Computed values

SnGe4 [Imma, no. 74], -1.2% biaxial strain in the (100) plane / DFT (r2SCAN) / longest distance from Sn to its first shell of neighbours 2.604 Å / strain normal to the (100) plane 0.679 %
ScPdAs [F-43m] / DFT (r2SCAN) / energy of formation -1.15 eV/atom
TaNi6Sn [P4/mmm, no. 123] / DFT (r2SCAN) / resistivity from phonons at 300 K (in the basal plane) 34.84 μΩ cm / resistivity from phonons at 300 K (along c) 46.62 μΩ cm / electron-phonon coupling constant λ 0.215 / electrons' mean free path at 300 K 7.180 nm
LaSnO [P4/nmm, no. 129] / DFT (r2SCAN) / lattice constant a 4.086 Å / lattice constant c 8.427 Å / density 6.459 g/cm³ / mean distance to the nearest neighbour 2.625 Å
LaY2Si6 [R-3m] / hybrid DFT (HSE06) / density of states within about 0.2 eV of the Fermi level 0.542 states/eV per atom
antimony trifluoride [Ama2, no. 40], at 2 GPa / DD-RSH-CAM / calculated smallest direct gap 7.873 eV
rutile GeO2 [P42/mnm], +4.5% shear strain between [001] and [110] / DFT (LDA) / static permittivity 13.4; vs observed: unstrained GeO2 (P42/mnm): static permittivity 14.5 (single crystal, in the basal plane, infrared reflectance)
BaAu2PbTe4 [I222, no. 23] / hybrid DFT (HSE06) / energy of formation -0.58 eV/atom
Ba3B2Sn3O12 [P-62m, no. 189] / SevenNet-0 (machine-learned potential) / energy of formation -2.32 eV/atom
CrZnAl2 [I-4m2, no. 119] / HISS / Poisson's ratio (Hill average) 0.211 / longitudinal speed of sound in a polycrystal 7.166 km/s / transverse speed of sound in a polycrystal 4.337 km/s / elastic Debye temperature 602.7 K
LaY4Si2O12 [C2/m, no. 12] / DFT (PBEsol) / volume 12.4 Å³/atom
Mg2CuGaS4 [I-42m, no. 121] / PET-OMAD-S (machine-learned potential) / elastic constant C44 30.03 GPa / Poisson's ratio (Hill average) 0.341 / longitudinal speed of sound in a polycrystal 5.615 km/s / transverse speed of sound in a polycrystal 2.755 km/s / elastic Debye temperature 337.7 K